Calculated properties

According to PBE, BaSrTi2O6 (Pm) has an atomic volume of 12.8 Å³/atom.

According to PBEsol, GeSc2Se2Te2 (No. 44) has an atomic volume of 25.3 Å³/atom.

According to RPBE, ordered Na1.5Li1.5Bi (No. 156) has an atomic volume of 27.9 Å³/atom.

At the LDA level, TiReS4 (No. 187) shows an atomic volume of 17.1 Å³/atom.

According to MACE-MPA-0 (machine-learned potential), Fe2CoPt3Ni2 (No. 25) has an atomic volume of 13.2 Å³/atom.

Measurements on unstrained TaTe2 (C2/m) find a volume of 26.32 Å³/atom (diffraction). According to rev-vdW-DF2, 1T'-TaTe2 (No. 12) (-0.5% (001) biaxial strain) has an atomic volume of 26.2 Å³/atom.

At the PET-OMat-S (machine-learned potential) level, Hf4Co7Ge6 (No. 229) shows an atomic volume of 14.2 Å³/atom.

Experimentally, unstrained GaS (P63/mmc) has a volume of 21.57 Å³/atom (diffraction). At the r2SCAN+rVV10 level, GaS (No. 166) (-2.4% (0001) biaxial strain) shows an atomic volume of 20.9 Å³/atom.

According to RPBE, KNaTa2O6 (No. 123) has an atomic volume of 13.0 Å³/atom.

At the PBEsol level, CoNi3Ge2Si2 (Pm) shows an atomic volume of 12.3 Å³/atom.

At the PBE level, KScNb2O6 (P4/mmm) shows an atomic volume of 12.8 Å³/atom.

As measured, NaMnAs (P4/nmm) has a volume of 20.87 Å³/atom (diffraction). According to PET-OMat-S (machine-learned potential), NaMnAs (No. 129) (remark: not the ground state) has an atomic volume of 18.6 Å³/atom.

According to PBE, Sc4Ga3BN8 (No. 6) has an atomic volume of 12.4 Å³/atom.

At the PBEsol level, Pt2GeSi (Pmn21) (-0.75% uniaxial strain along [010]) shows an atomic volume of 15.5 Å³/atom.

At the PBE level, PdAg2 (No. 71) (at a pressure of 3 GPa) shows an atomic volume of 16.5 Å³/atom.

According to PBE, Hf3Ti2N5 (R-3m) has an atomic volume of 10.9 Å³/atom.

At the LDA level, Pb3C2Ge (P3m1) shows an atomic volume of 21.4 Å³/atom.

According to PBE, Ga4Al2P3As3 (No. 8) (+3% strain applied along the [010] axis) has an atomic volume of 22.6 Å³/atom.

According to PET-OMAD-S (machine-learned potential), Si7C (No. 215) (+2% strain applied along the [001] axis) has an atomic volume of 17.3 Å³/atom.

According to MACE-MPA-0 (machine-learned potential), ordered Ga0.5Al1.5O3 (No. 155) has an atomic volume of 9.0 Å³/atom.

According to PBEsol, ordered Hf0.5Zr0.5O2 (No. 7) (+2.25% strain applied along the [001] axis) has an atomic volume of 11.6 Å³/atom.

In experiments on SrH2 (Pnma), the volume is 14.93 Å³/atom (293 K, diffraction). At the MACE-MPA-0 (machine-learned potential) level, cotunnite-type SrH2 (Pnma) shows an atomic volume of 15.2 Å³/atom.

According to PBEsol, Y2ScAlO6 (P-6m2) (+1% biaxial strain in the (0001) plane) has an atomic volume of 12.6 Å³/atom.

According to MACE-MPA-0 (machine-learned potential), ordered CoSi0.25Ge0.75 (No. 146) (+2% (0001) biaxial strain) has an atomic volume of 12.3 Å³/atom.

According to PBE, TaAs (No. 109) (-1% (001) biaxial strain) has an atomic volume of 17.4 Å³/atom.

According to PET-OMAD-S (machine-learned potential), KLaTi2O6 (No. 25) (-2.4% strain applied along the [001] axis) has an atomic volume of 11.8 Å³/atom.

At the PBEsol level, Ti4Nb4C5 (No. 8) (+1.2% (001) biaxial strain) shows an atomic volume of 12.7 Å³/atom.

According to MACE-MPA-0 (machine-learned potential), YPbPO (P4/mmm) has an atomic volume of 20.4 Å³/atom.

According to PBE, GeC7 (No. 215) (+0.5% (001) biaxial strain) has an atomic volume of 7.3 Å³/atom.

According to PET-OMat-S (machine-learned potential), PdNiGe2 (No. 31) (-1.2% strain applied along the [010] axis) has an atomic volume of 15.2 Å³/atom.

According to GFN1-xTB (tight binding), In2Al3P2As3 (No. 160) (at a pressure of 4 GPa) has an atomic volume of 22.2 Å³/atom.

According to MACE-MPA-0 (machine-learned potential), Pb2SnHgTe4 (No. 139) has an atomic volume of 33.3 Å³/atom.